compound	space group	system	functional	remark	result	experiment
TiGa2	I41/amd	(118) surface	DFT (r2SCAN)	-	surface energy γ 1.4 J/m2	-
GdTe2	P4/nmm	-	DFT (r2SCAN)	-	magnetization μ_0M (r2SCAN) 0.00 T	-
chalcopyrite MgSiP2	-	-	hybrid DFT (HSE06)	-	computed direct band gap 1.96 eV	band gap = 2.03 eV (chalcopyrite)
LiCuTe	F-43m	-	DFT (r2SCAN)	-	calculated density 5.48 g/cm³; cohesive energy Ec 3.14 eV/atom	-
Heusler Co2ZrAl	-	-	the RPA on formation and cohesion (on r2SCAN's orbitals)	from ferromagnetic hcp Co and hcp Zr	E_f (RPA) -0.403 eV/atom	-
ilmenite NaSbO3	R-3	-	AFQMC on the volume (with the RPA's size correction)	-	AFQMC equilibrium volume 12.94 Å³ per atom; auxiliary-field quantum Monte Carlo correction to the volume -0.2 %; B_AFQMC 75 GPa	volume = 12.92 Å³/atom (diffraction)
rock-salt NdSb	-	-	DFT (r2SCAN)	4f levels left out	computed VBM–CBM gap 0.0 eV	-
ZrCo6Ge6	P6/mmm	-	DFT (r2SCAN)	-	net magnetization 0.0 μB/atom	-
PtTe5	P-3m1	-	DFT (r2SCAN)	-	ΔHf -0.2 eV/atom	-
scheelite-type CaSeO4	-	-	DFT (r2SCAN)	-	computed VBM–CBM gap 4.5 eV	-
Bi4Ta2O11	P-1	(101) surface	DFT (r2SCAN)	-	ionization potential (IP) 5.9 eV	-
MgCoGa(211) slab	P4122	-	DFT (r2SCAN)	-	surface energy γ 1.3 J/m2	-
Eu2ZnGe3	P63/mmc	-	DFT (r2SCAN)	-	ΔHf -0.7 eV/atom	-
LiSiBO4	I-4	-	AFQMC on cohesion (with the RPA's size correction)	-	atomisation energy per atom calculated with AFQMC 6.18 eV/atom; relative correlation contribution to the cohesive energy 29 %	-
K2PtAs2	Cmcm	-	DFT (r2SCAN)	-	ΔHf -0.6 eV/atom	-
AgIn5S8	Pmma	no spin	DFT (r2SCAN)	-	V/N 23 Å³ per atom	-